Computed values

When V₄TiHfH₈ (I4̄, No. 82) is calculated with LAK (remark: doubtful: it includes the strain energy of another functional's geometry), the formation energy is -0.30 eV per atom.

We ran PBE on a (110)-oriented surface of sphalerite (zinc sulfide) (11.6 Å thick film) and found that its electron affinity is 3.78 eV. Measurements on it find an electron affinity of 3.8 eV ((110) face, photoemission ionisation energy minus band gap).

When a Nb atom occupying a Mo lattice site in ordered W₀.₅Mo₀.₅C (Pmm2, No. 25) (doped with 25% niobium) is calculated with PBE, the density of states within about 0.4 eV of the Fermi level is 0.267 states/eV per atom.

We ran r2SCAN on Sb substituting for Ge in WGeSi (I4mm) (1 in 9) (remark: doubtful: it includes the strain energy of another functional's geometry) and found that its substitution energy is 1.65 eV.

When a neutral W interstitial in W4S7Se (Cm) (24-atom cell) is calculated with PBE+D3(BJ) (remark: doubtful: the cells may differ in a second way, such as a distortion that only some of them made, so their differences needn't come from the stated change), the computed gap between filled and empty levels is 0.000 eV.

When SnZnMgO₄ (Imma, No. 74) is calculated with HSE06@PBE, the computed band gap is 2.80 eV.

We ran PBEsol on a neutral W vacancy defect in WTaO₄ (Cmmm, No. 65) (24-atom host supercell, chemical potentials taken from the elemental phases) and found that its formation energy is 0.69 eV.

When MoTi₃CN (Imm2, No. 44) is calculated with PET-OMat-S (machine-learned potential), the bulk modulus is 172 GPa.

When a (101̄0)-oriented film of cadmium telluride (CdTe) (thickness ≈ 12 Å, Se substituted for the outermost Te) is calculated with PBEsol, the electron affinity is 4.38 eV.

When a (100)-oriented surface of hafnium germanate (HfGeO₄) (Cmmm, No. 65) (6.6 Å thick film) is calculated with HSE06@PBE, the computed band gap is 3.18 eV.

When a sheet of TiSnS2Se2 (Cm) (1 layer) is calculated with PBE+D3(BJ), the mean distance to the nearest neighbour is 2.507 Å, the height between the outermost atoms is 3.034 Å, the lattice constant a is 3.537 Å and the lattice constant b is 6.446 Å.

When WTiSe₄ (P6̄m2, No. 187) is calculated with r2SCAN+rVV10, the density of states within about 0.4 eV of the Fermi level is 0.226 states/eV per atom.